At the PBE level, Mo₂S₃Se in P3m1, trigonal (ε_[11̄00] = +3%, uniaxial) shows a calculated band gap E_g of 0.56 eV. As measured, Mo2S3Se (alloy, P63/mmc) has an optical gap of 1.79 eV (1 layer, photoluminescence). According to MACE-MPA-0+D3(BJ) (machine-learned potential), gold monobromide in P4₂/ncm, tetragonal (remark: without LO-TO splitting) has a highest-frequency Γ mode without LO–TO splitting of 243 cm⁻¹.